Rb3Lu(PO4)2 (space group P-3m1) | DFT (r2SCAN) | volume per atom 15.9 Å3/atom
CdI2-type zirconium(IV) selenide | r²SCAN+rVV10 | volume per atom 25.6 Å3/atom
triclinic Fe8NiRh (space group P1) | DFT (r2SCAN) | magnetic moment per atom 2.41 μB per atom
CuAl2-type iron hemiboride | DFT (PBE) | formation energy from the elements -0.31 eV/atom [lab value: formation enthalpy -71.13 kJ/mol, or -0.2457 eV/atom (298 K)]
monoclinic BiTaO3Se (space group P21/m) | a Pourbaix diagram (r²SCAN, with tabulated energies of ions and oxides) | maximum percentage of non-O, non-H atoms lost to dissolution or gas evolution at pH 1 from −0.7 to 0.7 V 33 % | volume of oxygen-bearing solid products relative to the original volume at the maximum Pourbaix decomposition energy (pH 1, −0.7 to 0.7 V) 0.0 | max. ΔG_pbx (pH 1, −0.7 to 0.7 V) 0.51 eV/atom
triclinic Nb2I6Cl (space group P-1) | r²SCAN+D4 | volume per atom 34.2 Å3/atom
monoclinic Rb2CrVCl6 (space group C2/m) | r²SCAN+U+rVV10 (remark: the magnetic order is undecided) | maximum local magnetic moment 3.41 μ_B | spontaneous magnetization 0.00 T | lowest energy among non-FM spin configurations, referenced to FM -80 meV per magnetic atom
Ta3Ir4Pd (space group P4/mmm) | DFT (r2SCAN) | density 19.12 g cm⁻³ | energy above the convex hull of competing phases 61 meV atom⁻¹ | cohesive energy of the solid 7.65 eV/atom | N(EF) 0.54 per eV per atom
tetragonal NaBaPO4 (space group I-4) | DFT (PBE) | volume per atom 16.1 Å3/atom
(PCl3)(P4O9) (space group Cm) | r²SCAN+D4 | density 2.13 g cm⁻³ | energy above the convex hull of competing phases 54 meV atom⁻¹
orthorhombic RbKPd (space group Pnma) | DFT (PBE) | density 3.26 g cm⁻³ | energy above the convex hull of competing phases 76 meV atom⁻¹ | cohesive energy of the solid 1.71 eV/atom
K2NaInF6 (space group Fm-3m) | DFT (r2SCAN) | density 3.52 g cm⁻³ | energy above the convex hull of competing phases 10 meV atom⁻¹ | cohesive energy of the solid 4.04 eV/atom